Computed values

With SevenNet-l3i5 (machine-learned potential), we obtain for Li2SbNbO6 in #83 a bulk elastic modulus of 139 GPa. Calculations on spinel Co2TiO4 in Fd-3m with PET-OMat-S (machine-learned potential) yield a bulk elastic modulus of 164 GPa. In experiments on Co2TiO4 (alloy, Fd-3m), the bulk modulus is 162 GPa (ultrasonic pulse echo). Calculations on cubic ScN with PBE yield a bulk elastic modulus of 199 GPa. As measured, it has a bulk modulus of 221 GPa (powder, synchrotron XRD in a diamond anvil cell to 53.9 GPa). Calculations on Be2PI in #156 with LDA yield a bulk elastic modulus of 48 GPa. Calculations on YPt3B in R-3m with PBEsol yield a bulk elastic modulus of 193 GPa. Measurements on YPt3B (P4mm) find a bulk modulus of 185 GPa (synchrotron powder XRD in a diamond anvil cell with He). With r²SCAN, we obtain for Ba2SnZrO6 in P4/mmm a bulk elastic modulus of 161 GPa. With PBE, we obtain for PtSi in #186 a bulk elastic modulus of 102 GPa. Calculations on TiNiSi2 in P4/mmm with SevenNet-l3i5 (machine-learned potential) yield a bulk elastic modulus of 128 GPa.